Simulation summary

Q: What does rVV10 give for O1-NiO2 in P-3m1 (-1.6% uniaxial strain along [1-100]) (remark: doubtful: it relaxed to a cell whose proportions differ from the given one's by over 8%)?
A: The volume is 9.9 Å³ per atom.

Task: estimate the PBEsol result for monoclinic Mg2Ti5 in C2/m, monoclinic (+0.75% uniaxial strain along [010]).
Answer: volume 17.6 Å³ per atom

Q: What does MACE-MPA-0+D3(BJ) (machine-learned potential) give for Sr2ZrTiO6 in P4/mmm?
A: The volume is 13.3 Å³ per atom.

Q: What does Stillinger-Weber (force field) give for monoclinic CdZn3Se4 in Cm, monoclinic?
A: The volume is 23.9 Å³ per atom.

Q: What does PBEsol give for K2N2Cl in C2/m (+2.25% uniaxial strain along [100])?
A: The volume is 23.2 Å³ per atom.

Task: estimate the PET-OMat-S (machine-learned potential) result for NiFe2Se4 in C2/m (-1.5% biaxial strain in the (001) plane).
Answer: volume 16.3 Å³ per atom

Task: estimate the r2SCAN result for tetragonal Ga4Cu3NiCa2 in P-4m2, tetragonal.
Answer: volume 17.1 Å³ per atom

Task: estimate the r2SCAN result for TiCoSi in Pnma (-0.8% biaxial strain in the (001) plane).
Answer: volume 12.7 Å³ per atom

Task: estimate the AM05 result for tetragonal AlV2 in I4/mmm, tetragonal.
Answer: volume 13.9 Å³ per atom

Q: What does r2SCAN give for orthorhombic IrSi?
A: The volume is 14.2 Å³ per atom.
In the lab, IrSi (Pnma) shows a volume of 13.99 Å³/atom (diffraction).

Task: estimate the r2SCAN result for Y2In4O9 in Cm (+1% biaxial strain in the (001) plane).
Answer: volume 13.0 Å³ per atom

Task: estimate the PBEsol result for FeCoSi in Pnma (at 2.5 GPa).
Answer: volume 10.2 Å³ per atom

Task: estimate the PBEsol result for cubic InAgIrMg in F-43m, cubic.
Answer: volume 16.8 Å³ per atom

Q: What does r2SCAN give for tetragonal SnZn2SiAs4 in I-4, tetragonal?
A: The volume is 23.3 Å³ per atom.

Q: What does rev-vdW-DF2 give for InGa7Te3Se5 in P3m1 (+1.5% biaxial strain in the (0001) plane)?
A: The volume is 28.1 Å³ per atom.

Task: estimate the GFN1-xTB (tight binding) result for hexagonal MoSe2 in P-6m2, hexagonal (at 2 GPa) (remark: doubtful: it relaxed to a cell whose proportions differ from the given one's by over 8%).
Answer: volume 19.9 Å³ per atom

Task: estimate the PBEsol result for hexagonal CoRbO2 in P63/mmc, hexagonal.
Answer: volume 11.7 Å³ per atom

Q: What does r2SCAN give for AlMoN2 in Pmma?
A: The volume is 9.4 Å³ per atom.

Q: What does PBEsol give for LiRhSe2 in P-3m1?
A: The volume is 17.5 Å³ per atom.

Task: estimate the PBEsol result for hexagonal Sb2O3 in P63mc, hexagonal.
Answer: volume 13.5 Å³ per atom
Experimentally, Sb2O3 (Fd-3m) has a volume of 17.10 Å³/atom (diffraction).

Q: What does SevenNet-0 (machine-learned potential) give for hexagonal PbNi7 in P-6m2, hexagonal?
A: The volume is 12.3 Å³ per atom.

Task: estimate the rVV10 result for monoclinic C6H5N3OS in P21, monoclinic (at 6 GPa).
Answer: volume 8.5 Å³ per atom

Task: estimate the r2SCAN+D3(BJ)-ATM result for Cu4Si in I4/m.
Answer: volume 11.4 Å³ per atom

Task: estimate the r2SCAN result for rhombohedral Pb2CGe in R3m, rhombohedral.
Answer: volume 25.2 Å³ per atom

Task: estimate the PET-OMat-S (machine-learned potential) result for Mg2ScCd in I4/mmm.
Answer: volume 22.1 Å³ per atom

Task: estimate the HSE06 result for Ag5Au3 in P2/m.
Answer: volume 17.6 Å³ per atom

Task: estimate the r2SCAN result for wurtzite InAs (+2% uniaxial strain along [0001]).
Answer: volume 28.8 Å³ per atom
In experiments on unstrained InAs (F-43m), the volume is 27.79 Å³/atom (diffraction).

Task: estimate the r2SCAN result for rhombohedral FeLaO3 (-1% uniaxial strain along [11-20]).
Answer: volume 12.2 Å³ per atom
In the lab, unstrained FeLaO3 (Pnma) shows a volume of 12.10 Å³/atom (50 K, diffraction).

Task: estimate the r2SCAN result for Sc4Ti2N in I4/mmm.
Answer: volume 20.8 Å³ per atom

Q: What does PBEsol give for wurtzite MgTe (-1.5% uniaxial strain along [11-20])?
A: The volume is 33.3 Å³ per atom.
In experiments on unstrained MgTe (P63mc), the volume is 33.00 Å³/atom (diffraction).

Task: estimate the rev-vdW-DF2 result for Cl in Cmce.
Answer: volume 25.6 Å³ per atom
When Cl (Cmce) is measured, the volume is 27.89 Å³/atom (55 K, diffraction).

Task: estimate the PBEsol result for IrTi7 in I4/mmm.
Answer: volume 15.8 Å³ per atom